Calculated properties

| Crystal | Space group | Case | Functional | Remark | Result | measured |
|---|---|---|---|---|---|---|
| hexagonal SnSe (stannous selenide) | P6₃mc, #186 | - | r²SCAN+rVV10 | - | volume 29 Å³/atom | SnSe (Fm-3m): volume 27.27 Å³/atom (diffraction) |
| kesterite Cu2ZnSnSe4 | I-4 | at 4.5 GPa | r2SCAN | - | lattice constant a 5.585 Å; lattice constant c 11.16 Å; density 5.985 g/cm³; mean distance to the nearest neighbour 2.390 Å; shortest distance from Sn to its first shell of neighbours 2.545 Å; longest distance from Sn to its first shell of neighbours 2.545 Å | Cu2ZnSnSe4 (I-4) at ambient pressure: a = 5.693 Å (neutron powder diffraction); Cu2ZnSnSe4 (tetragonal, I-4) at ambient pressure: density 5.62 g/cm³ (experimental) |
| tetragonal N6 Ta3 Ti2 Zr1 | P4/mmm, #123 | - | PBEsol+DMFT | - | largest lasting moment of a d shell in the paramagnet 0.130 μB; largest instantaneous moment of a d shell 1.462 μB; mass enhancement of the quasiparticles 1.097 | - |
| Ag2Sc2S3Se | C2 | - | r2SCAN | - | density 3.994 g/cm³; mean distance to the nearest neighbour 2.489 Å; lattice constant a 13.07 Å; lattice constant b 5.862 Å; lattice constant c 5.821 Å; β of the conventional cell 116.3 ° | - |
| SiGeS4 | P21 | - | r²SCAN+D3(BJ) | - | density 2.688 g/cm³; mean distance to the nearest neighbour 2.146 Å; lattice constant a 5.908 Å; lattice constant b 7.970 Å; lattice constant c 6.163 Å; β of the conventional cell 102.9 ° | - |
| monoclinic Ge1 Li2 Pb1 S3 Se1 | Cm, #8 | +2% biaxial strain in the (010) plane | PBEsol | - | lowest optical phonon at the zone centre (negative if imaginary) 23.59 cm⁻¹; mean electronic relative permittivity 8.190; long-wavelength refractive index (mean over directions) 2.862 | - |
| tetragonal Ti1 V1 W1 | I4mm, #107 | - | SevenNet-l3i5 (machine-learned potential) | - | bulk modulus 159 GPa | - |
| orthorhombic Al4 Ba1 S4 Se4 Sr1 | C222, #21 | at 2 GPa | DD-RSH-CAM | - | computed smallest direct gap 5.084 eV | - |
| monoclinic Au1 Ca4 Cu3 Ga2 | Cm, #8 | +2% biaxial strain in the (001) plane, other dimensions held | BEEF-vdW | - | density of states within about 0.2 eV of the Fermi level 0.494 states/eV per atom; energy relative to the unstrained cell 5.392 meV/atom; mean in-plane stress, positive in tension 1.957 GPa | - |
| orthorhombic Br1 H4 I1 Li2 O2 | Pmm2, #25 | -1% uniaxial strain along [001] | LDA | - | volume 13 Å³/atom | - |
| trigonal Co1 Ir2 Si6 | P3̄m1, #164 | - | TM | - | volume 14 Å³/atom | - |
| ZrTi2CuN | P4/mmm | - | HSEsol+SOC | without LO-TO splitting | highest zone-center phonon frequency 708 cm-1 | - |
| monoclinic Lu₂Si₂O₇ (lutetium disilicate) | C2/m, #12 | -1.5% biaxial strain in the (100) plane | PET-MAD-S 1.6 (machine-learned potential) | - | volume 12 Å³/atom | unstrained Lu2Si2O7 (C2/m): volume 12.51 Å³/atom (293 K, diffraction) |
| Ir4N | Pm-3m | - | r2SCAN | - | density of states within about 0.2 eV of the Fermi level 1.368 states/eV per atom | - |
| trigonal Mg2 S1 Se3 Zn2 | P3m1, #156 | -1% uniaxial strain along [11-20] | r²SCAN+D3(BJ)-ATM | - | computed smallest direct gap 2.176 eV | - |
| orthorhombic As1 Bi2 Sb5 Ti4 | Amm2, #38 | - | PBEsol | - | computed band gap 0.0 eV | - |